First-principles data

Calculations on GeSe2 [#141] with MACE-MPA-0 (machine-learned potential) (remark: without LO-TO splitting) yield a highest optical phonon frequency at Γ of 170 cm⁻¹.

With SevenNet-0 (machine-learned potential), we obtain for La7Tl [Fm-3m] (remark: without LO-TO splitting) a highest optical phonon frequency at Γ of 52 cm⁻¹.

Calculations on Mg2GeSe4 [#121] with GGA-PBEsol (remark: without LO-TO splitting) yield a highest optical phonon frequency at Γ of 287 cm⁻¹.

With BEEF-vdW, we obtain for ScRh2Ni [#123] (remark: without LO-TO splitting) a highest optical phonon frequency at Γ of 247 cm⁻¹.

With GGA-PBEsol, we obtain for Be3Cd3SeTe5 [#156] (remark: without LO-TO splitting) a highest optical phonon frequency at Γ of 485 cm⁻¹.

Calculations on PdGa5 [P-62m] with GGA-PBEsol (remark: without LO-TO splitting) yield a highest optical phonon frequency at Γ of 178 cm⁻¹.

Calculations on ordered Hg0.5Mg0.5Se [#26] (+1.2% biaxial strain in the (001) plane) with PET-OMAD-S+D3(BJ) (machine-learned potential) (remark: without LO-TO splitting) yield a highest optical phonon frequency at Γ of 289 cm⁻¹.

With r2SCAN meta-GGA, we obtain for MgV2O6 [#12] (-0.8% biaxial strain in the (001) plane) (remark: doubtful: this method may have relaxed the cell to another structure than the given one; without LO-TO splitting) a highest optical phonon frequency at Γ of 1017 cm⁻¹. In the lab, unstrained MgV2O6 (monoclinic brannerite-type, C2/m) shows a highest zone-centre phonon of 922 cm⁻¹ (powder, 300 K, Raman).

Calculations on α-MoTe2 (-0.5% uniaxial strain along [1-100]) with r2SCAN+rVV10 (remark: without LO-TO splitting) yield a highest optical phonon frequency at Γ of 294 cm⁻¹. As measured, unstrained MoTe2 (P63/mmc) has a highest zone-centre phonon of 290 cm⁻¹ (micro-Raman).

With PET-OMat-S+D3(BJ) (machine-learned potential), we obtain for BiPSe2I2 [#6] (remark: without LO-TO splitting) a highest optical phonon frequency at Γ of 311 cm⁻¹.

With SOGGA11, we obtain for Ga2AlNAs2 [#119] (at 5 GPa) (remark: without LO-TO splitting) a highest optical phonon frequency at Γ of 471 cm⁻¹.

Calculations on Gd2Si2O7 [#12] (+1.5% biaxial strain in the (100) plane) with MACE-MPA-0 (machine-learned potential) (remark: without LO-TO splitting) yield a highest optical phonon frequency at Γ of 1022 cm⁻¹.